DFT results

formula & symmetry & system & functional & remark & ΔH$_f$ [eV per atom] & experiment \\
\hline
Zn4P2S & P4/mmm & - & SevenNet-0 (machine-learned potential) & - & 0.0 & - \\
Ti4AlGeC2 & P-6m2 & - & AM05 & - & -0.8 & - \\
hafnium molybdenum nitride (HfMoN$_2$) & P$\bar{3}$m1, #164 & P$\bar{3}$m1 ordering, 8% unlike pairs & SCAN & doubtful: it includes the strain energy of another functional's geometry & -1.0 & - \\
AlNiCu intermetallic & P3m1, #156 & - & r²SCAN & doubtful: it includes the strain energy of another functional's geometry & -0.1 & - \\
hafnium tungsten oxide (HfWO$_5$) & Pmc2$_1$, #26 & - & GGA-PBEsol & - & -2.5 & - \\
platinum molybdenum sulfide (PtMoS$_4$) & P$\bar{3}$m1, #164 & - & rev-vdW-DF2 & - & -0.6 & - \\
orthorhombic SrSnO3 & Pnma & - & r²SCAN & doubtful: it includes the strain energy of another functional's geometry & -2.5 & - \\
ordered In$_{0.25}$Ga$_{0.75}$Se & P3m1, #156 & - & PET-OMAD-S (machine-learned potential) & doubtful: it includes the strain energy of another functional's geometry & -0.5 & - \\
SnGe$_2$SiO$_8$ & Pmmm, #47 & - & GGA-PBEsol & - & -1.9 & - \\
TiSeTe & Pm, #6 & - & r2SCAN+rVV10 & doubtful: it includes the strain energy of another functional's geometry & -1.0 & - \\
B2 NiGa & Pm-3m & - & r²SCAN & - & -0.4 & formation enthalpy = -89.81 kJ/mol (powder, 298 K, direct synthesis calorimetry) \\
In$_6$PAs$_4$Sb & R3, #146 & - & PBE+D3 & doubtful: it includes the strain energy of another functional's geometry & -0.2 & - \\
Tl3TiF6 & Fm-3m & - & SevenNet-l3i5 (machine-learned potential) & - & -2.4 & - \\
GeSn$_5$O$_6$ & Cm, #8 & - & MACE-MPA-0 (machine-learned potential) & - & -1.4 & - \\
TaNbCN & R3m, #160 & - & DFT-LDA & - & -1.0 & - \\
Mg$_8$S$_3$Se$_3$Te$_2$ & P3m1, #156 & - & PET-OMat-S (machine-learned potential) & - & -1.2 & - \\
Sb$_3$As$_5$O$_{12}$ & P1, #1 & - & SevenNet-0+D3(BJ) (machine-learned potential) & - & -1.3 & - \\
lithium rhodium nickel silicide (Li$_2$Rh$_2$NiSi$_2$) & Pbam, #55 & - & GGA-PBE & - & -0.6 & - \\
Pb$_3$Si$_4$C$_5$Ge$_2$ & Cm, #8 & - & GGA-PBEsol & - & 0.5 & - \\
LaSbFe$_2$O$_6$ & R32, #155 & - & GGA-PBEsol & - & -1.8 & - \\
ordered Rh$_2$P$_{0.5}$As$_{0.5}$ & R$\bar{3}$m, #166 & - & PET-OMat-S (machine-learned potential) & - & -0.6 & - \\
iridium sulfide (IrS$_2$) & P$\bar{3}$m1, #164 & - & PBE+D3(BJ) & - & -0.4 & IrS2 (Pnma): formation enthalpy = -34.6 kcal/mol (298 K) \\
ordered Zr$_{0.5}$Ti$_{0.5}$Se$_2$ & Pmmn, #59 & - & AM05 & doubtful: it includes the strain energy of another functional's geometry & -1.1 & - \\
NbWS$_2$Se$_2$ & P$\bar{6}$m2, #187 & - & PBE+D3(BJ) & - & -0.9 & - \\
NaCrSiO$_4$ & P2$_1$3, #198 & - & PBE+U & - & -2.5 & - \\
Y$_2$Ge$_2$Te$_5$ & P3m1, #156 & P3m1 ordering, 36% unlike pairs & rVV10 & - & -0.8 & - \\
Na$_4$BaCS & P$\bar{6}$m2, #187 & - & r²SCAN & doubtful: it includes the strain energy of another functional's geometry & 0.0 & - \\
ZrHf3O8 & Pmm2 & - & GGA-PBEsol & doubtful & -3.4 & - \\
rubidium sodium titanium fluoride (RbNaTiF$_6$) & F$\bar{4}$3m, #216 & - & PET-MAD-S 1.6 (machine-learned potential) & - & -3.5 & - \\
Sc3AlN4 & P4/mmm & - & r²SCAN & - & -1.9 & - \\
CoRuAl intermetallic & F$\bar{4}$3m, #216 & - & LAK & doubtful: it includes the strain energy of another functional's geometry & 0.1 & - \\
platinum iridium silicide (PtIrSi$_2$) & P2$_1$/m, #11 & - & GGA-PBE & - & -0.7 & - \\